DFT results

At the DFT (PBE) level, LiNiGa (P-62m, hexagonal) (at the lattice parameters of TiNiGa) shows a calculated bandgap energy of 0.00 eV.

According to HSEsol, a 2D slab of InI (biaxially strained in plane by +1.6%) has a calculated bandgap energy of 2.58 eV.

According to DFT (PBEsol), Cu2MnGaSe4 (I-4, tetragonal) (-0.5% [001] uniaxial strain) has a calculated bandgap energy of 0.00 eV.

According to rSCAN, SnCdS2 (P4mm, tetragonal) (under an applied pressure of 1.5 GPa) has a calculated bandgap energy of 0.00 eV.

At the DFT (PBEsol) level, HfW2O6 (C2, monoclinic) (at the lattice parameters of HfTi2O6) shows a calculated bandgap energy of 0.00 eV.

According to DFT-LDA, LaAgW2O8 (C2/m) (-3% biaxial strain in the (001) plane) has a calculated bandgap energy of 2.52 eV.

According to DFT (PBE), CoZnSe2 (Cm, monoclinic) (remark: doubtful: the gap is so narrow that the bands may be crossed or inverted) has a calculated bandgap energy of 0.12 eV.

At the DFT (PBE) level, ZnSiO3 (R32) (+1.5% uniaxial strain along [11-20]) shows a calculated bandgap energy of 3.13 eV.

At the DFT-LDA level, Ta2Nb2TiC5 (Cm, monoclinic) (-2.4% (010) biaxial strain) shows a calculated bandgap energy of 0.00 eV.

At the HSE06@PBE level, NaInO2 (R-3m, rhombohedral) shows a calculated bandgap energy of 3.29 eV. In the lab, it shows a band gap of 3.9 eV (powder).

According to HSEsol, Ge3Si2 (R3m, rhombohedral) has a calculated bandgap energy of 0.98 eV. In the lab, Si0.4Ge0.6 (alloy, amorphous) shows an optical gap of 1.53 eV (film, hydrogenated (about 10 at.% H), E04 gap (absorption 10^4 cm-1), photothermal deflection spectroscopy).

At the HSE06 hybrid DFT level, ZrRuN2 (P4/mmm, tetragonal) shows a calculated bandgap energy of 0.00 eV.

At the RPBE level, LaScO3 (P3m1, trigonal) (at the lattice parameters of LaLuO3) shows a calculated bandgap energy of 3.35 eV. Measurements on unstrained LaScO3 (Pnma) find a band gap of 6.0 eV (onset of optical conductivity).

According to DFT (PBE), TaNbO5 (Pm, monoclinic) (+1% [001] uniaxial strain) has a calculated bandgap energy of 1.62 eV.

According to HSE06 hybrid DFT, CdMnTe2 (P4/mmm, tetragonal) (remark: not the ground state) has a calculated bandgap energy of 0.00 eV. Experiment gives CdMnTe2 (alloy, F-43m) a band gap of 2.2 eV (293 K, optical absorption edge).

At the HSE03 level, YScAl2N4 (Pmm2) (-3% biaxial strain in the (001) plane) shows a calculated bandgap energy of 1.47 eV.